Computed values

Nb2Ta2TiHfC6 in P3m1, no. 156 (-1.2% strain applied along the [0001] axis) was studied in DFT-LDA, where its volume equals 11 A^3/atom. Measurements on InSb (F-43m) find a volume of 34.12 Å³/atom (diffraction). Within PBE+D3(BJ), zinc-blende InSb in F-43m is found to have a volume of 35 A^3/atom. Within r2SCAN meta-GGA, NbTaC in P-3m1, no. 164 (under biaxial strain of -0.75% in the (11-20) plane) is found to have a volume of 14 A^3/atom. Experimentally, unstrained CsH2PO4 (P21/m) has a volume of 14.67 Å³/atom (diffraction). cesium dihydrogen phosphate in P21/m, no. 11 (-4.5% strain applied along the [001] axis) was studied in DFT (PBEsol), where its volume equals 14 A^3/atom. In8SeSTe6 in Cmm2, no. 35 was studied in r2SCAN meta-GGA, where its volume equals 32 A^3/atom. Al4Ir2PrGd in Immm, no. 71 was studied in PBE+U, where its volume equals 21 A^3/atom. Within DFT-LDA, Na6SiSe in P-6m2, no. 187 is found to have a volume of 25 A^3/atom. In the lab, KCo2In9 (P6/mmm) shows a volume of 23.63 Å³/atom (293 K, diffraction). Within MACE-MPA-0 (machine-learned potential), KCo2In9 in P6/mmm is found to have a volume of 25 A^3/atom. Within rigid-ion Morse (force field), ordered Si0.75Ge0.25O2 in Pmmm, no. 47 (+0.5% strain applied along the [100] axis) is found to have a volume of 9 A^3/atom. ordered ZnSe0.6Te0.4 in Imm2, no. 44 (+2% strain applied along the [001] axis) was studied in DFT (PBEsol), where its volume equals 25 A^3/atom. Within DFT-LDA, MnCaSO2 in P4/mmm, no. 123 is found to have a volume of 13 A^3/atom. Within PBE+D3(BJ), Al2NP in R3m (-2% biaxial strain in the (0001) plane) is found to have a volume of 14 A^3/atom. As measured, CsI (Pm-3m) has a volume of 47.62 Å³/atom (diffraction). CsCl-type cesium iodide was studied in DFT-LDA, where its volume equals 43 A^3/atom. Ba3HfNb2O9 in P4/mmm was studied in r2SCAN meta-GGA, where its volume equals 14 A^3/atom. Experimentally, unstrained Ge (Fd-3m) has a volume of 22.64 Å³/atom (298 K, diffraction). hexagonal-diamond germanium (under biaxial strain of +1.2% in the (10-10) plane) was studied in DFT (PBE), where its volume equals 25 A^3/atom. Within DFT (PBEsol), MgPtTiO4 in Imma (-1% uniaxial strain along [001]) is found to have a volume of 12 A^3/atom.